| formula | symmetry | case | measured | theory | remark | result |
|---|---|---|---|---|---|---|
| Sn5Ge10Pb | P3m1, #156 | (0001) biaxial strain, ε = +1% | - | r²SCAN | - | ε⊥ (normal to the (0001) plane) -0.452 % |
| Rh4Pt | R-3m, #166 | - | - | PBEsol | - | crystallographic density Dx 14.59 g/cm3; mean NN distance 2.661 Å; a-axis lattice constant 2.692 Å; c-axis lattice parameter 33.01 Å; Pt-site bond length averaged over the 12 nearest neighbours 2.720 Å |
| Rb2LiNF6 | Fm-3m | - | - | LDA | - | calculated band-gap energy 2.68 eV |
| ordered Hf3Zr0.5Ti0.5N | P4/mmm, #123 | P4/mmm chemical order, 33% hetero-pairs | - | PBEsol | - | density of states within about 0.4 eV of the Fermi energy 0.854 states/eV per atom; E − E(Fm-3m ordering) -7.589 meV/atom |
| LiBi2NbO6 | R3, #146 | R3 chemical order, 40% hetero-pairs | - | HSE06 | doubtful: a label or description may not fit the structure that was computed | onset energy of strong light absorption (abs. coeff. 10/μm) 3.918 eV; R(589 nm) 18.56 %; real part of the complex refractive index at 589 nm 2.514; extinction coefficient at 589 nm 0.000; real part of the complex refractive index at 193 nm 2.546; extinction coefficient at 193 nm 1.722 |
| chalcopyrite AGS | - | (100) biaxial strain, ε = -0.8% | unstrained AgGaS2 (I-42d): band gap = 2.75 eV (298 K) | HSE06 | - | calculated lowest direct band-gap energy E_dir 2.296 eV; hole eff. mass (directional harmonic avg.) 0.569 mₑ; strain energy 0.689 meV/atom; avg. in-plane stress (+ = tension) -0.544 GPa |
| ordered AlAs0.75Sb0.25 | I-42m, #121 | - | - | PBEsol | - | formation energy per atom -0.33 eV/atom |
| pyrite platinum dinitride | - | [001] axis strained uniaxially by +1% | - | PBEsol | doubtful | hole eff. mass (directional harmonic avg.) 0.259 mₑ |
| RhCo6Al | P-6m2, #187 | - | - | HSE06 | doubtful: it includes the strain energy of another functional's geometry | formation energy per atom -0.13 eV/atom |
| NbV2Sb | Ama2 | - | - | r²SCAN | - | cell volume per atom 16.1 A^3/atom |
| LaMn7O12 | Im-3 | - | LaMn7O12 (C2/m): net moment = 0.2 μB/atom (a remanent moment, at a low temperature, by magnetisation measurements, on a polycrystal) | N12 | - | net spin moment 1.33 μB/atom |
| L21 TiCu2Al | - | - | - | r²SCAN | - | single-crystal elastic constant C44 109.9 GPa; ν_VRH 0.305; speed of sound (longitudinal, polycrystalline) 6.167 km s⁻¹; transverse sound velocity vt of the polycrystalline aggregate 3.264 km s⁻¹; θD^el 457.6 K |
| Ba6Re2N6O | R-3, #148 | - | - | PBEsol | - | single-crystal elastic constant C33 83.50 GPa; single-crystal elastic constant C44 22.63 GPa; max. atomic spin moment ms 0.028 μB; ν_VRH 0.292; speed of sound (longitudinal, polycrystalline) 3.854 km s⁻¹; transverse sound velocity vt of the polycrystalline aggregate 2.090 km s⁻¹ |
| MgAg2SiTe4 | I-42m, #121 | -1.5% axial strain along [110] at fixed cross-section | - | HSE06 | - | mean NN distance 2.619 Å; shortest Ag nearest-neighbour distance 2.768 Å; d_max from Ag to its first coordination shell 2.774 Å |
| Fe2NiB | I-4, #82 | [001] axis strained uniaxially by +1% | - | r²SCAN | - | a-axis lattice constant 8.520 Å; c-axis lattice parameter 4.276 Å; crystallographic density Dx 7.755 g/cm3; mean NN distance 2.129 Å; shortest B nearest-neighbour distance 2.115 Å; d_max from B to its first coordination shell 2.242 Å |
| Hf2CTe | P63/mmc | - | - | r²SCAN | - | cell volume per atom 17.5 A^3/atom |
| PdNi2CuIn6 | Pm, #6 | - | - | SevenNet-0 (machine-learned potential) | - | Voigt–Reuss–Hill shear modulus 15.92 GPa; polycrystalline Young's modulus (Hill) 45.06 GPa; ν_VRH 0.415; speed of sound (longitudinal, polycrystalline) 3.595 km s⁻¹; transverse sound velocity vt of the polycrystalline aggregate 1.371 km s⁻¹; θD^el 173.1 K |
| ScSF | P4/nmm, #129 | - | - | MS-B86bl | - | cell volume per atom 14.1 A^3/atom |
| C16H10ZnN4O2 | P-1, #2 | at 3 gigapascals | - | LAK | - | calculated lowest direct band-gap energy E_dir 2.544 eV |
| Ga4Al2As3Sb3 | P3m1, #156 | (0001) biaxial strain, ε = -1.5% | - | r²SCAN | - | ε⊥ (normal to the (0001) plane) 0.655 % |
| SnGeSe2 | Pmn21 | -0.5% uniaxial strain along [100] | - | rev-vdW-DF2 | - | hole eff. mass (directional harmonic avg.) 0.227 mₑ; strain energy 0.097 meV/atom; uniaxial stress σ (positive in tension) -0.232 GPa |
| C13H10N4S5 | C2, #5 | - | - | r2SCAN+D3(BJ) | - | cell volume per atom 12.2 A^3/atom |
| RhPtAgAl | F-43m, #216 | at 10 gigapascals | - | TM | - | density of states within about 0.2 eV of the Fermi energy 0.579 states/eV per atom; average Fermi velocity 4.436 10⁵ m/s |
| Ag7Al | I4/mmm, #139 | - | - | EAM (force field) | - | lowest optical phonon frequency at Γ (imaginary shown as negative) 76.19 cm⁻¹ |